Calculated properties

compound & symmetry & case & method & remark & result & lab value \\
\hline
tin(IV) oxide (SnO$_2$) & Pbca & +1.5% equibiaxial strain in (001) & optPBE-vdW & - & atomic volume 11.7 Å³ per atom & unstrained SnO2 (P42/mnm): volume = 11.97 Å³/atom (diffraction) \\
AgRhSr$_2$ & P4/mmm & - & MS2 & - & Fermi-surface average of v$_F$ 4.999 10⁵ m/s & - \\
AsBSi$_2$ & I$\bar{4}$2d & pressurized to 4.5 GPa & HSE06 & - & calculated E$_{gap}$ 0.55 eV & - \\
BaPdZn3 & I4mm & - & r2SCAN & - & ρ 6.816 g/cm3; mean NN distance 2.774 Å; lattice parameter a 4.483 Å; unit-cell parameter c 10.66 Å; mean distance d$_{avg}$ of the 5 nearest atoms from the Pd site 2.612 Å & - \\
Au$_5$Sn$_2$ & P4/mmm & - & r2SCAN & - & near-Fermi-level density of states (DOS, window half-width ≈ 0.2 eV) 0.271 states/eV per atom & - \\
CdCu$_2$Ti$_6$ & Fmmm & - & PBEsol+DMFT & - & maximum dynamically screened moment of a d shell in the paramagnetic state 0.137 μB; largest equal-time local magnetic moment of any d shell 1.692 μB; quasiparticle mass enhancement 1.187 & - \\
CdFHO & Pmn2$_1$ & - & PBEsol & - & Γ-point frequency of the computational cell's topmost phonon branch 3270 cm⁻¹ & - \\
PbSe$_3$SnTl$_2$ & Cm & - & LDA & - & atomic volume 27.9 Å³ per atom & - \\
Ga$_4$In$_2$PSb$_5$ & P3m1 & -2.4% equibiaxial strain in (11$\bar{2}$0) & AM05 & - & calculated E$_{gap}$ 0.00 eV & - \\
Cs2NaRhCl6 & P-3m1 & - & r2SCAN+D3(BJ)+SOC & doubtful & m$_h$* (harmonic average over directions) 4.968 m0 & - \\
L12 Au$_3$Pt & Pm$\bar{3}$m & - & EAM (force field) & - & atomic volume 16.4 Å³ per atom & - \\
GeLuNO$_2$ & Imma & - & PBEsol & without LO-TO splitting & highest optical phonon frequency at Γ 754 cm⁻¹ & - \\